With DFT (LDA), we obtain for TaSe2 (space group P63/mmc) (remark: doubtful: it includes the strain energy of another functional's geometry) a formation energy of -0.82 eV/atom. Calculations on Cd6SeS2Te3 (space group P31m) with DFT (PBEsol) yield a formation energy of -0.46 eV/atom. With DFT (PBEsol), we obtain for Ga2InSc2YN6 (space group Cm) a formation energy of -0.93 eV/atom. With PET-OMat-S (machine-learned potential), we obtain for a sheet of γ-GaSe (space group R3m) (1 layer) (remark: doubtful: it includes the strain energy of another functional's geometry) a formation energy of -0.59 eV/atom. With SevenNet-0 (machine-learned potential), we obtain for double perovskite TiLa2MgO6 a formation energy of -3.31 eV/atom. Experiment gives YCu (Pm-3m) a formation enthalpy of -39 kJ/mol, or -0.2 eV/atom. With DFT (PBE), we obtain for YCu (space group Pm-3m) a formation energy of -0.25 eV/atom. Calculations on GaIn3Se4 (space group Pm) with PET-OMat-S+D3(BJ) (machine-learned potential) yield a formation energy of -0.49 eV/atom. Calculations on Fe4CrTi3S8 (space group P-3m1) with SevenNet-l3i5 (machine-learned potential) (remark: doubtful: it relaxed to a cell whose proportions differ from the given one's by over 8%) yield a formation energy of -0.73 eV/atom.